Calculated properties

MACE-MPA-0 (machine-learned potential) gives Na2TiTeO6 (R3) a volume of 13 Å^3/atom.

HISS gives Ti$_{4}$NiPt$_{3}$Ge$_{4}$ (titanium nickel platinum germanide) (#215) a volume of 17 Å^3/atom.

PET-OMAD-S (machine-learned potential) gives rhombohedral elemental antimony a volume of 30 Å^3/atom. When it is measured, the volume is 30.21 Å³/atom (299 K, diffraction).

PET-OMat-S (machine-learned potential) gives Cs$_{3}$KIn$_{6}$ intermetallic (#119) a volume of 43 Å^3/atom.

Stillinger-Weber (force field) predicts that Cd4SSe2Te (I-42m) has a volume of 28 Å^3/atom.

LDA predicts that MgZnAg4Si2S8 (Amm2) has a volume of 20 Å^3/atom.

r²SCAN predicts that K$_{2}$CdSiTe$_{4}$ (#121) has a volume of 34 Å^3/atom.

r²SCAN+SOC predicts that Sc$_{5}$GeS$_{5}$ (#12) has a volume of 20 Å^3/atom.

GGA-PBEsol predicts that Ti$_{2}$NbSn intermetallic (#40) has a volume of 18 Å^3/atom.

MACE-MPA-0 (machine-learned potential) predicts that zinc-blende indium(III) phosphide (#216) has a volume of 27 Å^3/atom. Measurements on it find a volume of 25.03 Å³/atom (diffraction).

GGA-PBEsol predicts that CaLaGaS$_{4}$ (calcium lanthanum gallium sulfide) (#11) has a volume of 23 Å^3/atom.

r²SCAN+rVV10 predicts that V6CrMo4In (Imm2) has a volume of 14 Å^3/atom.

GGA-PBEsol predicts that CoNi$_{2}$B (cobalt nickel boride) (#63) has a volume of 9 Å^3/atom.

GGA-PBEsol gives V$_{3}$SiGe$_{5}$ (#5) a volume of 14 Å^3/atom.

SevenNet-l3i5 (machine-learned potential) gives BaBi$_{2}$O$_{6}$ (barium bismuth oxide) (#162) a volume of 18 Å^3/atom.

GGA-PBEsol gives Ti$_{5}$In intermetallic (#38) a volume of 17 Å^3/atom.

PET-MAD-S 1.6 (machine-learned potential) gives CuAuIn$_{4}$ intermetallic (#97) a volume of 21 Å^3/atom.

r²SCAN gives MnFe$_{3}$PdNi$_{5}$ intermetallic (#25) (remark: doubtful: it relaxed to a cell whose proportions differ from the given one's by over 8%) a volume of 12 Å^3/atom.

SevenNet-l3i5 (machine-learned potential) gives BaGe$_{7}$As$_{10}$P$_{2}$ (#2) a volume of 25 Å^3/atom.

r²SCAN predicts that gallium(III) phosphide (GaP) (#136) has a volume of 21 Å^3/atom. As measured, GaP (F-43m) has a volume of 20.24 Å³/atom (diffraction).

r²SCAN predicts that MgNiO$_{2}$ (magnesium nickel oxide) (#187) has a volume of 11 Å^3/atom.

SCAN gives MgCdS$_{2}$ (magnesium cadmium sulfide) (#115) a volume of 24 Å^3/atom.

BEEF-vdW gives HfTi$_{3}$Mn$_{2}$ intermetallic (#123) a volume of 15 Å^3/atom.

GGA-PBEsol predicts that BaYb$_{2}$NiO$_{5}$ (barium ytterbium nickel oxide) (#71) (remark: doubtful: the pseudopotential, basis or grid may have caused an error) has a volume of 13 Å^3/atom. In the lab, it shows a volume of 13.11 Å³/atom (diffraction).

BEEF-vdW gives SrAu$_{2}$P (strontium gold phosphide) (#119) a volume of 24 Å^3/atom.

r²SCAN predicts that LaPdAuGe$_{2}$ (lanthanum palladium gold germanide) (#129) has a volume of 20 Å^3/atom.

MACE-MPA-0 (machine-learned potential) predicts that MgPtO3 (R3c) has a volume of 11 Å^3/atom.

PET-OMat-S (machine-learned potential) predicts that Fe3NiB4 (Imm2) has a volume of 8 Å^3/atom.

r²SCAN gives V$_{3}$Rh$_{2}$ intermetallic (#69) a volume of 14 Å^3/atom.

r²SCAN+D3(BJ) gives InPbTe (indium lead telluride) (#12) a volume of 38 Å^3/atom.

r²SCAN+rVV10 predicts that Rb2MgFeH6 (P-3m1) has a volume of 15 Å^3/atom.

GGA-PBEsol predicts that Rh$_{8}$Al intermetallic (#139) has a volume of 14 Å^3/atom.